1. sodium tin tribromide (Cmc21), (010) biaxial strain, ε = +1.5%: r²SCAN+rVV10 lattice constant a 4.322 Å, lattice constant b 20.15 Å, lattice constant c 7.366 Å, density 3.948 g/cm³, mean distance to the nearest neighbour 2.864 Å, shortest distance from Sn to its first shell of neighbours 2.717 Å
2. MgTiRuIr (F-43m), (111) biaxial strain, ε = +1%: r2SCAN meta-GGA lattice constant a 6.173 Å, density 10.32 g/cm³, mean distance to the nearest neighbour 2.637 Å, shortest distance from Ti to its first shell of neighbours 2.630 Å, longest distance from Ti to its first shell of neighbours 2.687 Å, strain normal to the (111) plane -0.845 %
3. Sr2AlAsO6 (Fm-3m), -1% uniaxial strain along [111]: r2SCAN meta-GGA lattice constant a 7.526 Å, density 5.814 g/cm³, mean distance to the nearest neighbour 2.011 Å, shortest distance from Sr to its first shell of neighbours 2.648 Å, longest distance from Sr to its first shell of neighbours 2.671 Å, mean transverse strain 0.151 %
4. VRu2Zn (P4/mmm), under 12 GPa pressure: r2SCAN meta-GGA lattice constant a 2.950 Å, lattice constant c 5.840 Å, density 10.40 g/cm³, mean distance to the nearest neighbour 2.537 Å, shortest distance from Ru to its first shell of neighbours 2.528 Å, longest distance from Ru to its first shell of neighbours 2.985 Å
5. Sc3GeS2 (P-3m1): r2SCAN meta-GGA lattice constant a 3.761 Å, lattice constant c 9.260 Å, density 3.975 g/cm³, mean distance to the nearest neighbour 2.648 Å
6. Mg3SSe2 (Immm): r2SCAN meta-GGA lattice constant a 3.797 Å, lattice constant b 5.380 Å, lattice constant c 11.41 Å, density 3.747 g/cm³, mean distance to the nearest neighbour 2.655 Å, shortest distance from Se to its first shell of neighbours 2.692 Å
7. magnesium selenide (P42/mnm): HSE06 hybrid DFT lattice constant a 7.172 Å, lattice constant c 4.260 Å, density 3.130 g/cm³, mean distance to the nearest neighbour 2.555 Å, shortest distance from Mg to its first shell of neighbours 2.555 Å, longest distance from Mg to its first shell of neighbours 2.592 Å [expt.: MgSe (rock salt, Fm-3m): density 4.21 g/cm³]
8. SnPtS2Se2 (P3m1): r²SCAN+rVV10 lattice constant a 3.680 Å, lattice constant c 23.05 Å, density 6.584 g/cm³, mean distance to the nearest neighbour 2.532 Å
9. Sr3Ca3GeO8 (C2/m): r2SCAN meta-GGA lattice constant a 9.701 Å, lattice constant b 9.720 Å, lattice constant c 6.812 Å, density 4.210 g/cm³, mean distance to the nearest neighbour 2.213 Å, β of the conventional cell 134.2 °
10. Li3Ti3Ir3SnSi2 (Imm2), (100) biaxial strain, ε = +1.5%: HSE06 hybrid DFT lattice constant a 4.222 Å, lattice constant b 12.99 Å, lattice constant c 6.157 Å, density 9.007 g/cm³, mean distance to the nearest neighbour 2.558 Å, shortest distance from Si to its first shell of neighbours 2.579 Å
11. GeSb2Se4 (R-3m): r²SCAN+rVV10 lattice constant a 4.008 Å, lattice constant c 38.77 Å, density 5.837 g/cm³, mean distance to the nearest neighbour 2.793 Å, shortest distance from Se to its first shell of neighbours 2.783 Å, longest distance from Se to its first shell of neighbours 2.996 Å
12. LaAu4 (I4/mmm): r2SCAN meta-GGA lattice constant a 6.650 Å, lattice constant c 4.916 Å, density 14.16 g/cm³, mean distance to the nearest neighbour 2.775 Å
13. Ge13C (I-4m2), (001) biaxial strain, ε = +2%: r2SCAN meta-GGA lattice constant a 3.983 Å, lattice constant c 38.21 Å, density 5.239 g/cm³, mean distance to the nearest neighbour 2.401 Å, shortest distance from C to its first shell of neighbours 2.235 Å, longest distance from C to its first shell of neighbours 2.235 Å
14. barium zinc oxide (P3121), uniaxial [1-100] strain of -3%: HSE06 hybrid DFT lattice constant a 5.772 Å, lattice constant c 6.792 Å, density 5.847 g/cm³, mean distance to the nearest neighbour 2.097 Å, shortest distance from Zn to its first shell of neighbours 1.919 Å, longest distance from Zn to its first shell of neighbours 2.045 Å [expt.: unstrained BaZnO2 (P3121): a = 5.927, c = 6.707 Å (diffraction)]
15. Sn2GeSi (P3m1): r2SCAN meta-GGA lattice constant a 4.272 Å, lattice constant c 14.17 Å, density 5.015 g/cm³, mean distance to the nearest neighbour 2.573 Å
16. In4BAs2PSb2 (Cm), (001) biaxial strain, ε = -0.8%: r2SCAN meta-GGA lattice constant a 13.93 Å, lattice constant b 4.170 Å, lattice constant c 10.35 Å, density 5.596 g/cm³, mean distance to the nearest neighbour 2.432 Å, shortest distance from In to its first shell of neighbours 2.543 Å